When TaVF (No. 8) is calculated with DFT-LDA, the volume is 12.9 Å³ per atom.
When Cd2ZnTe3 (No. 5) is calculated with r²SCAN, the volume is 32.9 Å³ per atom.
When ordered Cd0.25Hg0.25Zn0.5Se0.75S0.25 (No. 6) is calculated with Stillinger-Weber (force field), the volume is 24.4 Å³ per atom.
We ran SevenNet-l3i5+D3(BJ) (machine-learned potential) on MgCd3O4 (Pm) and found that its volume is 15.4 Å³ per atom.
When Mn3W (No. 225) is calculated with GGA-PBEsol, the volume is 12.1 Å³ per atom.
When LuRuS2 (No. 166) is calculated with PET-OMat-S (machine-learned potential), the volume is 16.7 Å³ per atom.
When ZrTiO4 (Pmmm) is calculated with SevenNet-0+D3(BJ) (machine-learned potential), the volume is 11.9 Å³ per atom.
We ran GGA-PBEsol on Ta2Mo2C3 (No. 8) and found that its volume is 11.6 Å³ per atom.
When Ta3Mo (P4/mmm) is calculated with EAM (force field), the volume is 17.3 Å³ per atom.
When ordered Sr3.5Ca0.5InBi (No. 42) is calculated with GGA-PBE, the volume is 40.5 Å³ per atom.
We ran SevenNet-l3i5 (machine-learned potential) on iron palladium (No. 166) and found that its volume is 14.1 Å³ per atom.
When Ge2SbAlS5 (No. 156) is calculated with rev-vdW-DF2, the volume is 20.5 Å³ per atom.
We ran r²SCAN on hcp Mg (P63/mmc) and found that its volume is 22.4 Å³ per atom. As measured, it has a volume of 23.24 Å³/atom (diffraction).
When LiNS3 (No. 167) is calculated with revPBE+D3(BJ), the volume is 15.8 Å³ per atom.
We ran GGA-PBEsol on NaMoO2 (No. 166) and found that its volume is 10.2 Å³ per atom.
When TaTe4 (P4/mcc) is calculated with r²SCAN, the volume is 30.1 Å³ per atom. Measurements on TaTe4 (P4cc) find a volume of 28.89 Å³/atom (diffraction).